First-principles data

## (11-20)-oriented alpha-GeTe surface [#160], 8.3 Å thick
HSE06@PBE results
CBM depth below vacuum: 3.87 eV
measured: GeTe (R3m): electron affinity = 4.2 eV (2e+20 carriers per cm³, from Al-Al2O3-GeTe junction, tunnelling)

## indium gallium selenide (InGa3Se4) [#11], two-dimensional crystal, layer count 3
r²SCAN+D3(BJ) results
cleavage energy: 0.27 J/m2

## indium telluride (InTe) [#187], two-dimensional crystal, layer count 3
LDA results
theoretical Eg: 0.60 eV
measured: InTe (P63/mmc): band gap = 2.1 eV (film, 1 layer, scanning tunnelling spectroscopy)

## (110)-oriented Pb3SeTe2 surface [#139], 6.3 Å thick
PBE0@PBE results
CBM depth below vacuum: 2.89 eV